Task: estimate the r2SCAN meta-GGA result for orthorhombic intermetallic Fe5Al6 (space group Immm, No. 71).
Answer: volume per atom 13.3 Å^3/atom

Task: estimate the HSE06 hybrid DFT result for hexagonal MgZn2GaN3 (magnesium zinc gallium nitride) (space group P6_3mc, No. 186).
Answer: calculated min. direct gap 1.43 eV

Task: estimate the r2SCAN meta-GGA result for C14 ScFe2.
Answer: net magnetization 1.14 μB per atom
In the lab, it shows a net moment of 0.967 μB/atom (at 4.2 K, by magnetometry).

Q: What does r2SCAN+rVV10 give for rhombohedral scandium dihydrogen phosphate (space group R3c, No. 161)?
A: The bulk elastic modulus is 21 GPa.

Q: What does PBEsol+DMFT at 600 K give for V2SiO4 (space group Pnma)?
A: The fractional character of one magnetic ion type at the poorer band-gap edge from DMFT is 0.00 %.

Q: What does HSE06 hybrid DFT give for orthorhombic ZnMnSe2 (zinc manganese selenide) (space group Pmn2_1, No. 31)?
A: The calculated VBM–CBM gap is 2.67 eV.

Q: What does HSE06 hybrid DFT give for monoclinic MnMo2O7 (manganese molybdenum oxide) (space group C2/c, No. 15)?
A: The calculated min. direct gap is 3.05 eV and the calculated energy gap including spin-orbit interaction is 3.04 eV.

Q: What does r2SCAN meta-GGA give for FeAuSi2 (space group C2221)?
A: The net magnetization is 0.00 μB per atom.

Task: estimate the r2SCAN meta-GGA result for ReFeSi (space group Ama2).
Answer: E_form -0.17 eV atom⁻¹

Q: What does a photovoltaic cell's simulation (drift-diffusion, with HSE06's gap and AMSET on r2SCAN's bands) give for ZnGa4As4S (space group R3m)?
A: The power conversion efficiency under 638 nm laser illumination is 35.8 %, the FF (laser, λ = 638 nm) is 82 %, the J_sc/P_in (638 nm laser) is 485 mA/W and the PV cell open circuit voltage under laser light (λ = 638 nm) is 0.90 V.

Task: estimate the r2SCAN meta-GGA result for YBO3 (space group Pnma).
Answer: E_form -2.94 eV atom⁻¹

Task: estimate the r2SCAN meta-GGA result for trigonal intermetallic MnRu2Al3 (space group P-3m1, No. 164).
Answer: maximum atomic magnetic moment μ_max 3.34 μB, saturation magnetization 0.00 T, magnitude of the spin polarization at the Fermi level 0.00 % and FM stabilisation energy against the most favourable competing order -12 meV per magnetic atom